DFT results

Task: estimate the PET-MAD-S 1.6 (machine-learned potential) result for rhombohedral BiCuSnTe (R3m).
Answer: average volume per atom 31.6 Å3/atom

Q: What does DFT-HSE06 give for zinc selenide (ZnSe) (at 2 GPa)?
A: The computed electronic band gap is 2.50 eV.
Experimentally, ZnSe (zincblende, F-43m) at ambient pressure has a band gap of 2.7 eV (298 K).

Q: What does PET-OMat-S (machine-learned potential) give for NiSi (P63/mmc)?
A: The average volume per atom is 15.3 Å3/atom.
Experiment gives NiSi (Pnma) a volume of 12.10 Å³/atom (diffraction).

Task: estimate the DFT-HSE06 result for rhombohedral CoGaLa2 (R3m) (remark: doubtful: the average over energy may be far from the value at the Fermi level itself, and can even change the other way).
Answer: density of states within about 0.2 eV of the Fermi energy 0.439 states/eV per atom

Task: estimate the DFT (LDA) result for orthorhombic AlBrH (Immm) (remark: doubtful: it includes the strain energy of another functional's geometry).
Answer: ΔH_f -0.26 eV atom⁻¹

Task: estimate the optPBE-vdW result for orthorhombic AgNb5 (Cmmm).
Answer: density of states within about 0.2 eV of the Fermi energy 1.003 states/eV per atom

Task: estimate the EAM (force field) result for rhombohedral MoPt3 (R-3m).
Answer: average volume per atom 15.2 Å3/atom

Q: What does optB86b-vdW give for tetragonal Cl2Fe2OS2Sr2 (I4/mmm)?
A: The density of states within about 0.2 eV of the Fermi energy is 0.415 states/eV per atom, the spin polarization P close to the Fermi level is -73.26 % and the maximum site-projected spin moment is 3.462 μB.

Task: estimate the DFT-PBEsol result for orthorhombic PtRh (Pmmn).
Answer: average volume per atom 14.3 Å3/atom

Task: estimate the vdW-DF-cx result for tetragonal C3Hf2Ta (I4/mmm).
Answer: density of states within about 0.2 eV of the Fermi energy 0.217 states/eV per atom

Q: What does GW (G0W0 from HSE06) give for orthorhombic O7Si2SrTi (Cmcm)?
A: The computed direct gap E_g,dir is 7.432 eV.

Q: What does BEEF-vdW give for monoclinic I2O2Pb2Zn (C2/m)?
A: The ΔH_f is -1.13 eV atom⁻¹.

Task: estimate the rSCAN result for orthorhombic PtZn2Zr (Cmcm) (remark: doubtful: it includes the strain energy of another functional's geometry).
Answer: ΔH_f -0.70 eV atom⁻¹

Task: estimate the TASK result for tetragonal O2PtSc2 (I4/mmm) (remark: doubtful).
Answer: density of states within about 0.2 eV of the Fermi energy 0.013 states/eV per atom

Task: estimate the PET-OMat-S (machine-learned potential) result for InGa4As2Sb3 (R3m).
Answer: ΔH_f -0.18 eV atom⁻¹

Task: estimate the DFT-r2SCAN result for BeMg3SeTe3 (Cm).
Answer: a-axis length 15.88 Å, length of lattice vector b 4.335 Å, c lattice constant 7.567 Å, ρ 3.901 g/cc, mean nearest-neighbour (NN) spacing 2.543 Å and β angle of the conventional unit cell 117.3 degrees